{"compound": "ZrGe3", "space_group": "Cmcm, #63", "method": "r2SCAN", "formation energy [eV per atom]": -0.4}
{"compound": "La15Mo8SbO48", "space_group": "Cm, #8", "method": "HSEsol", "calculated band-gap energy [eV]": 3.9}
{"compound": "Mg2HgZn2Se5", "space_group": "I-4m2, #119", "method": "r2SCAN+rVV10", "mass per unit volume [g/cm3]": 5.13, "ΔE vs. competing phases [meV per atom]": 27, "cohesion energy [eV per atom]": 3.06}
{"compound": "(001)-oriented CrOF surface", "space_group": "Pmmn, #59", "method": "r2SCAN+U+rVV10", "ionization potential (IP) [eV]": 7.4}
{"compound": "tetragonal Zn2TiO4", "method": "DD-r2SCANH with spin-orbit coupling", "calculated band-gap energy [eV]": 4.8, "measured": "Zn2TiO4 (cubic inverse spinel, Fd-3m): optical gap = 3.44 eV (direct Tauc plot, phase assigned within multiphase powder, diffuse reflectance Tauc plot)"}
{"compound": "Y4SiTe3", "space_group": "Cmmm", "method": "r2SCAN+rVV10", "formation energy [eV per atom]": -1.5}
{"compound": "ScHf2Sn", "space_group": "Cmcm, #63", "method": "r2SCAN", "formation energy [eV per atom]": -0.4}
{"compound": "PbTeSe3", "space_group": "Pnma, #62", "system": "neutral vacancy on the Se sublattice", "method": "r2SCAN+rVV10", "change in total supercell magnetisation on introducing a vacancy [Bohr magnetons]": 0.00}
{"compound": "cubic Nb3Sn", "method": "LDA", "cell volume per atom [Å3/atom]": 18, "measured": "volume = 18.42 Å³/atom (diffraction)"}
{"compound": "(001)-oriented Cu8AlSi2 surface", "space_group": "Immm, #71", "method": "r2SCAN", "workfunction [eV]": 4.7}
{"compound": "Gd2O2(CN2)", "space_group": "P-3m1, #164", "method": "an estimate of Ce³⁺'s light (PBEsol ΔSCF and a learned potential's force constants, scaled to measurement)", "estimated E_em (Ce³⁺, 5d→4f) [eV]": 3.03}
{"compound": "(21-31)-oriented LaMg6Zn4 surface", "space_group": "P-6m2, #187", "method": "r2SCAN", "surface energy σ [J/m^2]": 1.0}
{"compound": "V3W6Mo2", "space_group": "C2/m, #12", "method": "r2SCAN", "cell volume per atom [Å3/atom]": 15}
{"compound": "Na2BaSi2O6", "space_group": "P21", "method": "an estimate of Ce³⁺'s light (PBEsol ΔSCF and a learned potential's force constants, scaled to measurement)", "estimated E_em (Ce³⁺, 5d→4f) [eV]": 3.64}
{"compound": "(111)-oriented Pr3BiO6 surface", "space_group": "Ia-3, #206", "method": "r2SCAN", "remark": "4f levels left out", "ionization potential (IP) [eV]": 4.7}
{"compound": "(110)-oriented B2 ScRu surface", "space_group": "Pm-3m, #221", "method": "r2SCAN+rVV10", "surface energy σ [J/m^2]": 2.3}
{"compound": "Sr3Fe2O7", "space_group": "I4/mmm", "method": "r2SCAN+U", "mass per unit volume [g/cm3]": 5.41, "DOS at the Fermi level [per eV per atom]": 0.092}
{"compound": "cubic Rb2Te", "method": "r2SCAN", "cell volume per atom [Å3/atom]": 52}
{"compound": "Y16MnW7O48", "space_group": "P1, #1", "method": "r2SCAN", "remark": "the magnetic order is undecided", "highest magnetic moment on any atom [Bohr magnetons]": 1.80, "saturation magnetization [T]": 0.01, "E(lowest non-FM order) − E(FM) [meV per magnetic atom]": 0.0}
{"compound": "Pr2Mn3Cu9As7", "space_group": "P-6", "method": "r2SCAN", "bulk modulus B [GPa]": 103}
{"compound": "(001)-oriented Na4UMo4O16 surface", "space_group": "I41/a, #88", "method": "r2SCAN", "surface energy σ [J/m^2]": 0.4}
{"compound": "TiFe14Ge", "space_group": "Cmmm, #65", "method": "r2SCAN", "calculated band-gap energy [eV]": 0.0}
{"compound": "Pt8(SO4)7(SeO4)", "space_group": "C2, #5", "system": "(22-1) surface", "method": "r2SCAN", "remark": "may be polar", "surface energy σ [J/m^2]": 0.5}
{"compound": "Ga2BiP", "space_group": "I-42d", "system": "interstitial Ag", "method": "r2SCAN+rVV10", "relaxation volume of one Ag interstitial [Å³]": 24.8, "M_tot(host cell + one Ag atom) − M_tot(host cell) [Bohr magnetons]": 0.00}